Calculations on Hf2PtGa2 (C2/m, #12) with r2SCAN meta-GGA yield an a of 10.04 Å, a b of 4.092 Å, a lattice parameter c of 9.644 Å, a calculated density of 12.86 g/cm³, a mean nearest-neighbor separation of 2.622 Å and a conventional unit cell angle β of 115.6 deg. With SevenNet-0 (machine-learned potential), we obtain for Ni2SnSb (Pmmn, #59) an arithmetic mean of the Voigt and Reuss shear moduli of 29.66 GPa, an aggregate Young's modulus Y (VRH) of 81.96 GPa, a Hill-averaged Poisson ratio of 0.382, a longitudinal sound velocity v_l (polycrystalline) of 4.263 km s⁻¹, an aggregate shear-wave velocity V_S of 1.864 km s⁻¹ and a Debye temperature from elastic constants of 241.8 K. With r2SCAN+rVV10, we obtain for the Hf2NiCu3Al2(11-20) surface (P3m1, #156) (4.1 Å thick film) a workfunction of 4.37 eV. With LC-ωPBE, we obtain for a neutral nitrogen antisite on the gallium site in Ga2Al3N5 (I-4m2, #119) (50 atoms/cell) a calculated width of the largest electronic gap close to E_F of 6.142 eV and a calculated occupied-unoccupied gap of 6.142 eV. Experiment gives Al0.6Ga0.4N (alloy, wurtzite, P63mc) a band gap of 4.72 eV (film, 295 K, optical transmission). With DFT-LDA, we obtain for Ag2AlTe3 (Cc, #9) (remark: doubtful: it includes the strain energy of another functional's geometry) a heat of formation of -0.16 eV/atom. With HSE06 hybrid DFT, we obtain for Hf5Fe4Zn (P4/mmm, #123) a calculated bandgap energy of 0.00 eV. Calculations on chromium-site manganese (12-fold site) in Cr5P4 (I4/m, #87) (1 out of 15) with DFT (PBEsol) yield an a of 8.697 Å, a lattice parameter c of 2.932 Å, a mean dopant–neighbour distance over the 12 closest atoms of 2.513 Å and a lattice volume change on a per-atom basis of -0.014 %. With r2SCANh, we obtain for Al4CO4 (Cmc21) a calculated width of the largest electronic gap close to E_F of 5.050 eV and a calculated occupied-unoccupied gap of 5.050 eV. With r2SCAN+SOC, we obtain for Zr2Ta3Ir (P63/mmc) a cell volume per atom of 19.3 Å³ per atom. With optPBE-vdW, we obtain for La3MnRu5Sb6 (Cmm2, #35) (near configuration) (remark: doubtful: it includes the strain energy of another functional's geometry) an energy change ΔE on forming the pair from isolated defects of 0.035 eV. Calculations on zinc-site rhenium (site 2 of 2) in α-trizinc divanadate (1 out of 6) with LDA+U (remark: doubtful: the moment doesn't fit the electron count, so bands are partly filled on this k-mesh) yield a net spin magnetisation per cell of 0.606 μB and a highest spin magnetic moment among all atomic sites of 0.302 μB. Calculations on zinc-site copper in YIrZn (P31m, #157) (1 out of 9) with HSE06 hybrid DFT (remark: doubtful: it includes the strain energy of another functional's geometry) yield an energy of substitution of 0.64 eV.